Computed values

| formula | symmetry | case | functional | remark | result | measured |
|---|---|---|---|---|---|---|
| Cd3Mg4SSe6 | Cm, monoclinic | - | CAM-B3LYP | - | computed VBM–CBM gap 5.34 eV | - |
| GaSn2Zr5 | I4/mcm, tetragonal | - | PET-OMat-S (machine-learned potential) | - | elastic stiffness constant C44 28.39 GPa; Hill-averaged Poisson ratio 0.313; polycrystalline longitudinal sound velocity 4.771 km s⁻¹; S-wave velocity of the polycrystalline material 2.489 km s⁻¹; elastic Debye temperature θD 297.3 K | - |
| AgRu3Ti8 | P4/mmm, tetragonal | - | SCAN+rVV10 | - | DOS near EF (about ±0.4 eV) 0.882 states/eV per atom | - |
| CdGePSb | I212121 | on the lattice of CdGePAs | PBEsol | - | computed Eg (direct) 0.239 eV | - |
| V2IrNi2Si4 | P3m1 | -1% uniaxial strain along [0001] | vdW-DF-C09 | - | computed VBM–CBM gap 0.00 eV | - |
| AlGaS2Te | Imm2, orthorhombic | - | HSE06 | - | volume per atom 26.0 Å3/atom | - |
| C2H6Br5SeTa | Cmc21 | +1.6% biaxial strain in the (100) plane, other dimensions held | rVV10 | doubtful | me* 4.11 m₀ | - |
| MgPb5Se3Te3 | P3m1, trigonal | - | HSE06 | - | computed Eg (direct) 1.091 eV | - |
| BaNbS3 | Pm-3m | +1.5% biaxial strain in the (001) plane, other dimensions held | MS-PBEl | - | DOS near EF (about ±0.2 eV) 0.297 states/eV per atom; elastic strain energy 5.622 meV/atom; mean biaxial stress (tension positive) 2.684 GPa | - |
| As3GaIn3Sb | P4/mmm, tetragonal | - | PET-OMAD-S (machine-learned potential) | - | bulk modulus B0 61 GPa | - |
| TiCu3Al | Cmcm | - | HSE06 | - | DOS near EF (about ±0.2 eV) 0.325 states/eV per atom | - |
| AgAuCs2P2Rb2 | C2, monoclinic | +3.6% shear strain between [010] and [100] | HSE06 | - | computed VBM–CBM gap 1.62 eV | - |
| coesite (silica) | - | -0.8% biaxial strain in the (010) plane | PET-MAD-S 1.6 (machine-learned potential) | - | volume per atom 11.3 Å3/atom | unstrained SiO2 (C2/c): volume 11.38 Å³/atom (diffraction) |
| Mg2P3SbSn2 | C2, monoclinic | - | MACE-MPA-0 (machine-learned potential) | without LO-TO splitting | maximum zone-center phonon frequency (no LO-TO splitting) 335 cm⁻¹ | - |
| Ge2Si3C2 | R3m | at 3 GPa | r²SCAN | - | relative change in volume ΔV/V0 -2.486 % | - |
| Ba2CuIn4Ir | Amm2, orthorhombic | - | PET-MAD-S 1.6 (machine-learned potential) | - | E_form -0.46 eV per atom | - |